W2TaAl3 [Cmmm] | optB88-vdW | average volume per atom: 15.9 Å^3/atom
Cu2SnS3 (dicopper tin trisulfide) [Imm2], at 6 GPa | DFT-PBEsol | average volume per atom: 18.3 Å^3/atom [measured: Cu2SnS3 (Cc) at ambient pressure: volume 20.06 Å³/atom (293 K, diffraction)]
GaAlN2 [P4/mmm] | PET-MAD-S 1.6 (machine-learned potential) | average volume per atom: 8.8 Å^3/atom
Cu3Au-type Pt3In | DFT (r2SCAN) | average volume per atom: 16.2 Å^3/atom [measured: volume 15.86 Å³/atom (diffraction)]